Ac3Bi2Si (space group C2/m, monoclinic) by DFT (r2SCAN) => formation energy -1.0 eV per atom
Be2H7La (space group P21, monoclinic) by DFT (r2SCAN) => net magnetic moment 0.0 μB per atom
CeCo4Sc (space group F-43m, cubic) by DFT-PBE => density 8.23 g/cm³, energy above competing phases 50 meV/atom, cohesive energy 5.01 eV/atom, states at Fermi level 1.21 per eV per atom
RbMn2AsPo (space group I4mm) by DFT (r2SCAN) => lead of parallel spins over the best other order -331 meV per magnetic atom
Br6RaTh (space group R-3, rhombohedral) by DFT (r2SCAN) => net magnetic moment 0.0 μB per atom
AgKSe (space group P4/nmm, tetragonal) by r2SCAN+rVV10 => net magnetic moment 0.0 μB per atom
Ag3O4Sb (space group P2/c, monoclinic) by hybrid DFT (HSE06) => computed least direct gap 1.28 eV, density 7.52 g/cm³, energy above competing phases 27 meV/atom
BaF5Lu (space group I4/mcm, tetragonal) by hybrid DFT (HSE06) => computed band gap 8.7 eV
BBe3Co3P2 (space group P-62m, hexagonal) by DFT (r2SCAN) => formation energy -0.2 eV per atom
O2Se (space group Pbcm, orthorhombic) by r2SCAN+rVV10 => density 4.40 g/cm³, energy above competing phases 32 meV/atom, cohesive energy 3.52 eV/atom [observed: O2Se (downeyite, P42/mbc): density 4.15 g/cm³]
Ag2Br2F4Sn (space group I4/mmm, tetragonal) by hybrid DFT (HSE06) => computed least direct gap 1.33 eV
BePt2Zr3 (space group Fd-3m, cubic) by DFT (r2SCAN) => volume 18 Å³ per atom
Ba2Ge3Ni (space group Fmmm, orthorhombic) by DFT (r2SCAN) => volume 26 Å³ per atom
BiMnO3 (space group R3c) by DFT (r2SCAN) => largest atomic moment 3.42 μB, magnetisation 0.76 T, size of the spin polarisation at Fermi level 100 %, lead of parallel spins over the best other order 58.2 meV per magnetic atom [observed: BiMnO3 (monoclinic perovskite, C2): ordered moment 3.2 μB (for Mn, 20 K, neutron powder diffraction); BiMnO3 (phase not stated): saturation moment per atom 0.72 μB (bulk, low temperature, per perovskite unit cell)]
Rh3Te8 (space group R-3, rhombohedral) by r2SCAN+rVV10 => formation energy -0.4 eV per atom
NaMnRuBr6 (space group P312) by r2SCAN+U+rVV10 => computed least direct gap 0.49 eV
CrMgN2 (space group I-42d, tetragonal) by r2SCAN+rVV10 => density 3.74 g/cm³, cohesive energy 4.61 eV/atom, states at Fermi level 0.12 per eV per atom
SrTa2O6 (space group Pnma) by DFT (r2SCAN) => volume 13 Å³ per atom [observed: volume 13.12 Å³/atom (diffraction)]
B6GdSc2 (space group P6/mmm, hexagonal) by DFT (r2SCAN) => net magnetic moment 0.8 μB per atom
B2Be3Hf (space group P6/mmm, hexagonal) by DFT (r2SCAN) => net magnetic moment 0.0 μB per atom
Be3S4Zr (space group P3m1, trigonal) by DFT (r2SCAN) => net magnetic moment 0.0 μB per atom
orthorhombic perovskite KNbO3 by DFT-PBE => formation energy -2.5 eV per atom [observed: formation enthalpy -1336 kJ/mol (orthorhombic perovskite, powder, 298 K, oxide melt solution calorimetry with thermochemical cycle)]
Lu2ZnMnO6 (space group P21/c) by DFT (r2SCAN) => volume 11 Å³ per atom
Ag2BaGe2 (space group I4/mmm, tetragonal) by r2SCAN+rVV10 => formation energy -0.4 eV per atom
GdPPt (space group P-6m2, hexagonal) by DFT (r2SCAN) => volume 19 Å³ per atom
BeNi2Si (space group P21, monoclinic) by DFT (r2SCAN) => density 6.42 g/cm³, energy above competing phases -22 meV/atom, cohesive energy 4.96 eV/atom, states at Fermi level 0.25 per eV per atom
In2KRbSe4 (space group P4/mcc, tetragonal) by r2SCAN+rVV10 => density 4.83 g/cm³, energy above competing phases 1 meV/atom, cohesive energy 3.34 eV/atom
alpha-F3Ga by r2SCAN+rVV10 => shear modulus 53 GPa, Young's modulus 119 GPa
ClLaLu2O4 (space group Cmcm, orthorhombic) by DFT-PBE => formation energy -3.3 eV per atom
BeFeMnSi (space group I-4m2, tetragonal) by DFT (r2SCAN) => density 6.04 g/cm³, cohesive energy 4.27 eV/atom, states at Fermi level 0.45 per eV per atom
S3Sn2Tl2 (space group C2/c, monoclinic) by r2SCAN+rVV10 => volume 27 Å³ per atom
AgCdRbSe2 (space group I-4m2, tetragonal) by r2SCAN+rVV10 => net magnetic moment 0.0 μB per atom